DFT results

Q: What does r2SCAN give for AlCo6Ge in P4/mmm, No. 123?
A: The computed band gap is 0.00 eV.

When Ge2LiN3 (Cmc21) is measured, the band gap is 3.9 eV (powder, diffuse reflectance).
Q: What does HSE06 give for Ge2LiN3 in Imm2, No. 44?
A: The computed band gap is 3.22 eV.

Q: What does HSE06 give for AlAs3In4Se3 in Pmm2, No. 25?
A: The computed band gap is 1.06 eV.

When Ga2GeN4Zn (alloy, P63mc) is measured, the band gap is 3.02 eV.
Q: What does DD-r2SCANH with spin-orbit coupling give for Ga2GeN4Zn in Pmn21, No. 31?
A: The computed band gap is 3.69 eV.

Task: estimate the HSE06 result for GeS6Si2 in C2/c, No. 15.
Answer: computed band gap 2.79 eV

Q: What does r2SCAN+rVV10 give for Bi2La5Sb2 in Cmce, No. 64?
A: The computed band gap is 0.00 eV.

Measurements on InAs (F-43m) find a band gap of 0.35 eV (298 K).
Q: What does HSE06 give for zinc-blende InAs in F-43m?
A: The computed band gap is 0.42 eV.

Task: estimate the r2SCAN+rVV10 result for Mo3N2 in Immm, No. 71.
Answer: computed band gap 0.00 eV

Q: What does r2SCAN give for Fe3Ga3Mn2 in Cm, No. 8?
A: The computed band gap is 0.00 eV.

Q: What does r2SCAN give for O32Pd23RuSr8 in I-4m2, No. 119?
A: The computed band gap is 0.00 eV.

Q: What does HSE06 give for calcium orthogermanate in Pnma, No. 62?
A: The computed band gap is 5.44 eV.

Task: estimate the DD-RSH-CAM with spin-orbit coupling result for BeS4Zn3 in R3m, No. 160.
Answer: computed band gap 4.51 eV